rhombohedral Ge7Si3 (space group R3m) was studied in MACE-MPA-0 (machine-learned potential), where its Hill shear modulus equals 42.93 GPa, its isotropic Young's modulus in the Voigt–Reuss–Hill (VRH) scheme equals 108.4 GPa, its C11 equals 141.9 GPa, its C12 equals 47.21 GPa, its C13 equals 39.53 GPa and its C33 equals 147.1 GPa.

orthorhombic B3N2As (space group C222) (using the B3N2P cell parameters) was studied in HSE, where its theoretical lowest direct band-gap energy E_dir equals 1.508 eV.

Within r²SCAN, monoclinic MgSnO3 (space group P2_1/m) (remark: without LO-TO splitting) is found to have an ω_max(Γ) of 725 cm^-1.

Within PET-OMAD-S+D3(BJ) (machine-learned potential), monoclinic Al3Tl2P3S3 (space group Pm) is found to have a compression modulus of 47 GPa.

Within r²SCAN, tetragonal Cu8SnSi (space group P4/m) is found to have a highest Γ-point phonon frequency of the simulation cell of 288.7 cm^-1 and a mixing energy relative to Cu4Si and Cu4Sn in the I4/m structure of 5.541 meV per atom.

CaHgCl2 (space group R-3m) was studied in GGA-PBEsol, where its cell volume per atom equals 32 Å^3/atom.

Within MACE-MPA-0 (machine-learned potential), trigonal ZrWAlC (space group P-3m1) (remark: without LO-TO splitting) is found to have an ω_max(Γ) of 487 cm^-1.

Within HSE, Fr2Na3I5 (space group C2/m) is found to have a theoretical energy gap of 4.3 eV.

Within HSE, tetragonal In4AlP4As (space group I-4m2) (remark: without LO-TO splitting) is found to have an ω_max(Γ) of 413 cm^-1.

cubic SrBrCl (space group F-43m) was studied in RPA@r2SCAN, where its mixing energy relative to SrCl2 and SrBr2 in the Fm-3m structure equals 14.22 meV per atom.

Within BLYP, Li2NiO2 (space group P-3m1) is found to have a cell volume per atom of 9 Å^3/atom. In experiments on Li2NiO2 (Immm), the volume is 9.39 Å³/atom (diffraction).

tetragonal MgSc2SnN4 (space group I-42m) was studied in GGA-PBEsol, where its compression modulus equals 135 GPa.

Within GGA-PBEsol, rhombohedral AlF3 is found to have a cell length a of 4.946 Å, a cell parameter along the c axis of 12.51 Å, a mass density of 3.157 g cm⁻³, a nearest-neighbor distance averaged over all atoms of 1.808 Å and a mean Al–neighbor distance (6 nearest neighbors) of 1.808 Å. Experiment gives it a = 4.92, c = 12.48 Å (D0_14) and a density of 3.07 g/cm³ (288 to 298 K).

Within PET-OMat-S (machine-learned potential), hexagonal Hf2ZnN (space group P6_3/mmc) (4.5 GPa) (remark: without LO-TO splitting) is found to have an ω_max(Γ) of 551 cm^-1.

Within PET-OMAD-S (machine-learned potential), rhombohedral Hf3Al2B4 (space group R32) (-1.6% strain applied along the [1-100] axis) is found to have a lowest q = 0 optical phonon frequency ν_opt (minus sign if imaginary) of 107.6 cm^-1.

Within vdW-DF-cx, SrLaAu2Sb2 (space group P-3m1) is found to have a cell volume per atom of 27 Å^3/atom.

Within SevenNet-l3i5+D3(BJ) (machine-learned potential), tetragonal Rb2TlPO4 (space group I-42m) is found to have a cell volume per atom of 20 Å^3/atom.

monoclinic AgAuGa2Se4 (space group P2/m) was studied in WC, where its mixing energy relative to AuGaSe2 and AgGaSe2 in the P42/m structure equals 0.952 meV per atom.

Within GGA-PBEsol, hexagonal CdGa (space group P-6m2) (using the MgGa cell parameters) is found to have a ρ_0 × λ (∥ c) of 6.023 10⁻¹⁶ Ω m².

cubic VNb (space group Fd-3m) was studied in HSE (remark: doubtful: a missing or small moment may come from starting with too little spin, or none), where its cell volume per atom equals 15 Å^3/atom.

Within r2SCANh, Cd3HgSTe3 (space group Pm) is found to have a theoretical energy gap of 1.0 eV.

orthorhombic Ca2NiPtIn4 (space group Amm2) was studied in HSE (remark: without LO-TO splitting), where its ω_max(Γ) equals 198 cm^-1.

Within GGA-PBEsol, Hf6NiGa2 (space group P-62m) is found to have a compression modulus of 129 GPa.

Rb2AgBiCl6 (space group Fm-3m) (on the lattice of Cs2AgBiCl6) was studied in mBJ, where its hole effective mass (harmonic mean over directions) equals 0.506 m0.